## Co3S4 (Fd-3m)
r²SCAN results
near-Fermi-level density of states (DOS, window half-width ≈ 0.4 eV): 0.670 states/eV per atom

## Sc2InN3 (I4/mmm), under biaxial strain of -1% in the (001) plane
PET-MAD-S 1.6 (machine-learned potential) results
volume: 12 Å3/atom

## CaMgGe2Si2 (R3m), uniaxial [1-100] strain of -4.5%
PET-MAD-S 1.6 (machine-learned potential) results
volume: 21 Å3/atom

## NbW (Pm-3m)
r²SCAN results
near-Fermi-level density of states (DOS, window half-width ≈ 0.2 eV): 0.609 states/eV per atom
average band velocity magnitude at EF: 7.884 10⁵ m/s

## HfNbSeSTe2, free-standing 2D crystal
PBEsol results
remark: doubtful
near-Fermi-level density of states (DOS, window half-width ≈ 0.2 eV): 0.654 states/eV per atom

## GeZrN2 (R-3m)
PBE results
lattice constant a: 3.274 Å
lattice parameter c: 16.93 Å
volumetric mass density: 6.082 g/cm³
average nearest-neighbour interatomic distance: 2.301 Å

## WZ indium arsenide
LDA results
bulk elastic modulus: 61 GPa
measured: InAs (F-43m): bulk modulus = 57.9 GPa (from measured elastic constants)

## Fe4SeTe3 (P4mm), -1.5% uniaxial strain along [100]
PBE+D3(BJ) results
net magnetic moment μ: 1.0 μB per atom

## MnZnPCl, sheet
HSE03 results
remark: not the ground state
theoretical band gap: 1.0 eV

## Ti2NbGe6 (C222), under biaxial strain of -1% in the (010) plane
PBEsol results
near-Fermi-level density of states (DOS, window half-width ≈ 0.2 eV): 0.337 states/eV per atom

## Al7Ga2P3As6 (Cm), -1.5% uniaxial strain along [100]
PET-OMAD-S (machine-learned potential) results
E(ε) − E(0): 1.576 meV per atom
σ (uniaxial, tension positive): -1.513 GPa

## wurtzite H4NF, under +2.25% shear between [1-100] and [0001]
CHGNet 0.3.0+D3(BJ) (machine-learned potential) results
E(ε) − E(0): 0.029 meV per atom
τ: 0.053 GPa

## Pb2SeTe (C2/m), R-3m order
PBE results
volume: 33 Å3/atom

## Li4SnO4 (P-1)
PBE0@PBE results
theoretical smallest direct gap: 4.925 eV

## SnGe3Te4 (C2/m), uniaxial [100] strain of -1.2%
PBE results
theoretical band gap: 0.2 eV

## InGaO3 (R3c)
PBEsol results
volume: 11 Å3/atom
measured: InGaO3 (P63/mmc): volume = 11.42 Å³/atom (diffraction)

## YSc3In3N7 (R3m)
BLYP results
hole eff. mass (directional harmonic avg.): 0.437 m_0

## Ni4GeSi3 (R3), (0001)-plane biaxial strain: +1%, cell clamped out of plane
PBE results
near-Fermi-level density of states (DOS, window half-width ≈ 0.2 eV): 0.348 states/eV per atom

## Ta3Nb2N5 (Amm2), +1% biaxial strain in the (001) plane
r²SCAN results
largest Nb–ligand distance in the first coordination shell: 2.254 Å
perpendicular strain ε⊥ along the (001) normal: -0.540 %

## MgLu2O4 (I4/mmm)
r²SCAN results
volumetric mass density: 9.053 g/cm³
average nearest-neighbour interatomic distance: 2.003 Å
lattice constant a: 3.730 Å
lattice parameter c: 11.56 Å
first-shell ⟨d⟩ at the Lu site: 2.114 Å

## MgCd2ZnSe4 (Amm2)
HSE06@PBE results
theoretical band gap: 2.0 eV

## LiInOTe (Pmm2)
LDA results
lattice constant a: 3.706 Å
lattice constant b: 4.058 Å
lattice parameter c: 5.335 Å
volumetric mass density: 5.492 g/cm³
average nearest-neighbour interatomic distance: 2.253 Å
min. O–1NN distance: 2.094 Å

## Sr2SnZrS2O4 (I4/m)
PBE results
remark: doubtful: it includes the strain energy of another functional's geometry
E_form: -2.1 eV/atom

## AgIn5Te8 (C2), 1 GPa
PBEsol results
volume: 33 Å3/atom

## wurtzite mercury sulfide
PBE results
bulk elastic modulus: 50 GPa
measured: HgS (P3221): bulk modulus = 19.4 GPa (powder, high-pressure X-ray diffraction to 20 GPa)

## rock-salt niobium monocarbide
LDA results
E_form: -0.7 eV/atom
measured: formation enthalpy = -33.6 kcal/mol (cubic)

## BeGeAs2 (R3m)
PBEsol+D3(BJ) results
near-Fermi-level density of states (DOS, window half-width ≈ 0.2 eV): 0.066 states/eV per atom

## lead(II) oxide, free-standing 2D crystal
LDA results
E_vac − E_CBM: 2.3 eV

## chromium(III) chloride, free-standing 2D crystal, biaxial strain ε∥ = -1.5%
SevenNet-l3i5 (machine-learned potential) results
E(ε) − E(0): 2.820 meV per atom
average in-plane stress (tensile positive): -0.773 N/m

## WGeSi (I4mm), uniaxial [110] strain of -2.4%
PBE results
near-Fermi-level density of states (DOS, window half-width ≈ 0.2 eV): 0.195 states/eV per atom
average band velocity magnitude at EF: 4.739 10⁵ m/s
E(ε) − E(0): 11.23 meV per atom
σ (uniaxial, tension positive): -10.39 GPa

## CdZnS2 (P-6m2)
LDA results
volume: 21 Å3/atom

## In4Se3S (P3m1), uniaxial [1-100] strain of -1%
PBE+D3(BJ) results
average transverse strain: 0.271 %